Compound  Symmetry  Case  Functional  Remark  Result  expt.
silver gallium diselenide  P-4m2  -  HSE06  -  calculated band gap 0.94 eV  AgGaSe2 (I-42d): band gap 1.83 eV (direct)
TiFeCoSi  P4_222  -  r²SCAN  -  calculated band gap 0.00 eV  -
Cd3STe2  Imm2  same cell size and shape as Hg3STe2  PBEsol  -  hole mass (harmonic mean over directions) 0.139 m_e; shear modulus (Hill average) 15.33 GPa; Young's modulus (Hill average) 41.11 GPa; Poisson's ratio (Hill average) 0.341; longitudinal speed of sound in a polycrystal 3.390 km/s  -
YLiO2  P6_3/mmc  -  PBEsol  -  formation energy -2.92 eV per atom  -
Ir8CuAg  P4/m  -  MACE-MPA-0 (machine-learned potential)  -  formation energy 0.20 eV per atom  -
Mn2GeSe4  I-42m  -2.4% uniaxial strain along [001]  LDA  -  mean electron effective mass 0.86 electron masses  -
InAl3Se2Te4  Imm2  -  r²SCAN  -  volume 25.7 Å³ per atom  -
MgCuZn2O4  I-42m  -  CHGNet 0.3.0 (machine-learned potential)  -  volume 12.3 Å³ per atom  -
Sc4CoCu3  P4/mmm  -2.4% isotropic strain within the (001) plane  MACE-MPA-0 (machine-learned potential)  -  volume 16.3 Å³ per atom  -
C6H18Cr2N12  R-3  uniaxial ε_[1-100] = +1.6%, ε_⊥ = 0  HSE06  -  largest spin moment on one atom 2.734 μB  -
MgZn7O8  Cm  -1.6% isotropic strain within the (100) plane  PET-OMAD-S+D3(BJ) (machine-learned potential)  -  volume 11.5 Å³ per atom  -
Ta2Pd4Hg3  C2/m  -  PBEsol  -  calculated band gap 0.00 eV  -
ScWMo4  C2/m  -  PET-OMat-S (machine-learned potential)  -  formation energy 0.02 eV per atom  -
Ca2ZrO4  I4/mmm  on the lattice of Ca2MoO4  HSE06  -  calculated smallest direct gap 5.401 eV  -
Pt3Zn4  R-3m  -  LDA  -  density of states within about 0.2 eV of the Fermi level 0.354 states/eV per atom  -
Cu3In2Bi  Amm2  -  WC  -  density of states within about 0.2 eV of the Fermi level 0.352 states/eV per atom  -
CeNiAlGa3  Cmcm  -  LDA  doubtful: it includes the strain energy of another functional's geometry  formation energy -0.54 eV per atom  -
Sc2O2Se  P-3m1  -  PBEsol  -  density 4.765 g/cm³; mean distance to the nearest neighbour 2.246 Å; lattice constant a 3.550 Å; lattice constant c 6.414 Å; mean distance from the Sc site to its 4 nearest neighbours 2.113 Å  -
Co2Ag3Ru3  Amm2  -  HSE03  -  calculated band gap 0.00 eV  -
Cs2NaMnH6  P-3m1  +1.5% isotropic strain within the (0001) plane  B1WC  -  net magnetic moment 0.20 μB per atom  -
ScAl3BN5  R3m  -  mBJ  -  hole mass (harmonic mean over directions) 0.773 m_e  -
cubic Laves phase Au2Pb  -  -1.5% isotropic strain within the (001) plane  PET-OMat-S (machine-learned potential)  -  volume 22.2 Å³ per atom  unstrained Au2Pb (Fd-3m): volume 20.75 Å³/atom (diffraction)
Rh2Ni7  Fmmm  -  r²SCAN  -  density of states within about 0.2 eV of the Fermi level 1.035 states/eV per atom; spin polarisation near the Fermi level -66.46 %; shear modulus (Hill average) 108.5 GPa; Young's modulus (Hill average) 280.4 GPa; largest spin moment on one atom 0.893 μB; Poisson's ratio (Hill average) 0.291  -
ScMnNi4  F-43m  -  r²SCAN+rVV10  -  net magnetic moment 0.92 μB per atom  -
Sr2Se3  P-1  -  rMS-RPBEl  doubtful  hole mass (harmonic mean over directions) 0.893 m_e  -
LiNbIrIn  F-43m  -  r²SCAN  -  hole mass (harmonic mean over directions) 0.281 m_e; shear modulus (Hill average) 74.69 GPa; Young's modulus (Hill average) 195.1 GPa; elastic constant C11 233.0 GPa; elastic constant C12 134.7 GPa  -
C2H4S2  Pna2_1  sheared by +2.25% between the [010] and [100] axes  r²SCAN+D3(BJ)  -  hole mass (harmonic mean over directions) 2.834 m_e; shear stress 0.044 GPa  -
YRu3AlBi  P-6m2  -  PBEsol+DMFT  -  largest lasting moment of a d shell in the paramagnet 0.274 μB; largest instantaneous moment of a d shell 1.508 μB; mass enhancement of the quasiparticles 1.358  -
FePt4PdAs  P4/mmm  on the lattice of FePt4PdP  PBEsol  -  net magnetic moment 0.00 μB per atom  -
Mo4Te7Se  Cm  -3.6% biaxial strain in the (100) plane, other dimensions held  LDA  -  calculated band gap 0.63 eV  -
MgAuP  P6_3/mmc  at a pressure of 4 GPa  r²SCAN  -  volume 17.3 Å³ per atom  -
Sr2WTiO6  C2/m  -  HISS  -  density of states within about 0.2 eV of the Fermi level 0.240 states/eV per atom  -